1. NbPtS₄ (P3̄m1): r2SCAN+D3(BJ) enthalpy of formation -0.86 eV per atom
2. Mg₅MnSe₂Te₄ (Cm): MACE-MPA-0 (machine-learned potential) lowest optical phonon frequency at Γ (imaginary shown as negative) 40.18 cm⁻¹
3. RhCu (P6̄m2): GGA-PBEsol incompressibility 220 GPa
4. HfSi₃O₈ (P4̄): GGA-PBE density ρ 2.893 g cm⁻³, average nearest-neighbour interatomic distance 1.652 angstrom, unit-cell parameter a 5.321 angstrom, cell parameter along the c axis 7.923 angstrom, average distance from the Hf site to its 4 nearest neighbors 1.927 angstrom
5. PbZrO₃ (P4mm): GGA-PBEsol (remark: doubtful: it includes the strain energy of another functional's geometry) enthalpy of formation -2.55 eV per atom
6. LuIn₂AlO₆ (R3): LDA theoretical band gap 2.53 eV
7. HgPSe₃ (C2/m), +2% biaxial strain in the (001) plane: PBE+D3(BJ) cell volume per atom 25.7 Å³/atom; vs experiment: unstrained HgPSe3 (C2/c): volume = 25.06 Å³/atom (diffraction)
8. ordered Mg₀.₇₅Zn₀.₂₅O (R3m), +2% biaxial strain in the (0001) plane: GGA-PBE unit-cell parameter a 3.067 angstrom, cell parameter along the c axis 59.80 angstrom, density ρ 4.137 g cm⁻³, average nearest-neighbour interatomic distance 2.154 angstrom, minimum first-shell distance around Zn 2.169 angstrom, longest Zn–neighbour distance in the first coordination sphere 2.179 angstrom
9. ordered NiGe₀.₅Si₀.₅ (P2₁): GGA-PBE density of states within about 0.2 eV of the Fermi energy 0.389 states/eV per atom
10. ScAu2 (I4/mmm): GGA-PBEsol cell volume per atom 17.8 Å³/atom
11. calcite-type InBO₃, -1.5% biaxial strain in the (0001) plane: revPBE+SOC theoretical band gap 3.13 eV; vs experiment: unstrained InBO3 (R-3c): band gap = 5.4 eV (powder)
12. Sn₂PbSi₅ (Pm), +1.2% biaxial strain in the (001) plane: GGA-PBE theoretical band gap 0.00 eV
13. LiMn₄O₈ (R3̄m), +2% uniaxial strain along [0001]: PET-OMat-S (machine-learned potential) cell volume per atom 11.7 Å³/atom; vs experiment: unstrained LiMn4O8 (P213): volume = 10.42 Å³/atom (293 K, diffraction)
14. epsilon-Ti2N (P42/mnm): GGA-PBEsol unit-cell parameter a 4.903 angstrom, cell parameter along the c axis 3.003 angstrom, density ρ 5.050 g cm⁻³, average nearest-neighbour interatomic distance 2.058 angstrom; vs experiment: a = 4.945, c = 3.034 Å (rutile), density = 4.91 g/cm³ (X-ray density)
15. SnPbGe₂ (Pmn2₁): r²SCAN longest Pb–neighbour distance in the first coordination sphere 2.743 angstrom
16. W2Se3S, sheet, +1% biaxial strain in its plane: GFN1-xTB (tight binding) strain energy Es 2.384 meV atom⁻¹, mean normal membrane stress (tension positive) 1.218 N/m